{"formula": "InH2F", "sg": "P4/mmm", "case": "biaxially strained by -1.5% in the (001) plane", "xc": "DFT (PBEsol)", "volume per atom [Å³ per atom]": 14.8}
{"formula": "CaB2SnO6", "sg": "R-3", "case": "at 12 GPa", "xc": "optB88-vdW", "volume per atom [Å³ per atom]": 10.3, "measured": "CaB2SnO6 (R-3) at ambient pressure: volume 10.96 Å³/atom (diffraction)"}
{"formula": "TaVSe5", "sg": "Pm", "xc": "DFT (PBE)", "volume per atom [Å³ per atom]": 34.6}
{"formula": "LaIr2Si2", "sg": "P4/nmm", "case": "+1% uniaxial strain along [001]", "xc": "DFT (PBEsol)", "volume per atom [Å³ per atom]": 17.3, "measured": "unstrained LaIr2Si2 (I4/mmm): volume 17.18 Å³/atom (diffraction)"}